Calculated properties

compound, symmetry, system, theory, remark, result, measured
Mo4SSe7, P3m1, -1.2% (0001) biaxial strain, GFN1-xTB (tight binding), doubtful: it relaxed to a cell whose proportions differ from the given one's by over 8%, "computed direct gap E_g,dir 0.787 eV", -
Li3NbO8, I-42m, -, PBEsol, without LO-TO splitting, highest phonon wavenumber at q = 0 (without LO–TO splitting) 913 1/cm, -
Si4TaTi3, Pmmm, uniaxial strain ε = -1% along [001], PBEsol, -, computed E_g 0.00 eV, -
FeS3SeTi2, Cm, -, PET-OMat-S (machine-learned potential), -, cell volume per atom 16.0 A^3/atom, -
La2O6RuV, P4/mmm, -, vdW-DF-cx, -, total magnetic moment per atom 0.11 μB per atom, -
Ge3Sn, P-4m2, -, PET-OMAD-S (machine-learned potential), -, cell volume per atom 25.6 A^3/atom, -
FeCoAgPb, F-43m, -, EAM (force field), -, lowest optical phonon frequency at Γ (imaginary shown as negative) 124.8 1/cm, -
SeTeZn2, R3m, -, PET-MAD-S 1.6+D3(BJ) (machine-learned potential), without LO-TO splitting, highest phonon wavenumber at q = 0 (without LO–TO splitting) 215 1/cm, -
CdPbSeTe, Amm2, pressurized to 4 GPa, PBEsol, -, first-shell Pb bond distance (max.) 3.103 angstrom; ΔV/V_0 -7.616 %, -
SnS2, -, sheet, PBE, -, VBM depth below vacuum 6.31 eV, -
cubic LaAlO3, Pm-3m, -2.4% biaxial strain in the (111) plane, PBE+D3(BJ), -, "computed direct gap E_g,dir 3.385 eV", "unstrained LaAlO3 (perovskite, R-3c): band gap 5.6 eV"
Ag2AlAsCo2, P3m1, uniaxial strain ε = +4.5% along [0001], optB86b-vdW, -, computed E_g 0.00 eV, -
S8SnTi2W, C2/m, uniaxial strain ε = +2% along [001], GFN1-xTB (tight binding), -, cell volume per atom 18.8 A^3/atom, -
Co2PdNi, Pmmm, -, PBE, -, formation enthalpy 0.06 eV/atom, -
SnO2, P3221, -, PBEsol, -, cell volume per atom 16.5 A^3/atom, SnO2 (P42/mnm): volume 11.97 Å³/atom (diffraction)
B2 MnNi, Pm-3m, uniaxial strain ε = -3% along [111], revPBE, -, density of electronic states g(E) within roughly 0.2 eV on either side of the Fermi level 0.742 states/eV per atom; ⟨v_F⟩ 3.604 10⁵ m/s; spin polarization near the Fermi level -55.13 %; maximum site-projected spin moment 3.570 Bohr magnetons; total energy per atom referenced to zero strain 9.717 meV atom⁻¹; uniaxial stress (tension positive) -8.264 GPa, -
Al3As2Ga3N3P, P31m, -1.2% (0001) biaxial strain, WC, -, density of electronic states g(E) within roughly 0.4 eV on either side of the Fermi level 0.127 states/eV per atom, -
Hf2O8SiSn, I-4m2, -1.5% (110) biaxial strain, PBEsol, -, cell volume per atom 11.7 A^3/atom, -
CdO2Zn, R3m, -, SevenNet-l3i5 (machine-learned potential), -, cell volume per atom 14.6 A^3/atom, -
Br6Cs2PbSn, Fm-3m, uniaxial strain ε = -0.8% along [001], HSE06@PBE, -, "computed direct gap E_g,dir 1.442 eV", -
Bi2O2S, I4/mmm, -, CHGNet 0.3.0 (machine-learned potential), -, cell volume per atom 18.2 A^3/atom, -
InNbO4, Cmmm, +1% (001) biaxial strain, PBEsol, -, first-shell Nb bond distance (max.) 2.012 angstrom; (001) out-of-plane strain -0.585 %, -
Cd6SeTe5, P31m, +0.8% (0001) biaxial strain, PBE, -, cell volume per atom 35.5 A^3/atom, -
N6Ti5Zr, C2/m, uniaxial strain ε = +2.4% along [100], PET-OMat-S (machine-learned potential), -, cell volume per atom 10.2 A^3/atom, -
cubic CdTe, -, uniaxial strain ε = +1.6% along [001], PW91, -, lowest optical phonon frequency at Γ (imaginary shown as negative) 130.2 1/cm, -
C4HfTa3, Pmmm, -, PET-OMat-S (machine-learned potential), -, formation enthalpy -0.75 eV/atom, -
Al5Nb, P6322, uniaxial strain ε = +1.6% along [0001], PBE, without LO-TO splitting, highest phonon wavenumber at q = 0 (without LO–TO splitting) 341 1/cm, -
BaHg, Pm-3m, -, PBE+D3, -, cell volume per atom 35.8 A^3/atom, -
Ni2O4Rb3, Cc, -, PBE+U, -, formation enthalpy -1.18 eV/atom, -
HfZrTiTe6, P3m1, +1.5% biaxial strain in the (0001) plane, r2SCAN, -, density of electronic states g(E) within roughly 0.2 eV on either side of the Fermi level 0.305 states/eV per atom, -
PtSi, Fm-3m, -, PBE, -, cell volume per atom 16.1 A^3/atom, PtSi (Pnma): volume 14.79 Å³/atom (diffraction)
GaIn5N6, Pmm2, +1.5% (001) biaxial strain, GFN1-xTB (tight binding), -, total energy per atom referenced to zero strain 2.450 meV atom⁻¹; mean in-plane stress (negative in compression) 1.578 GPa, -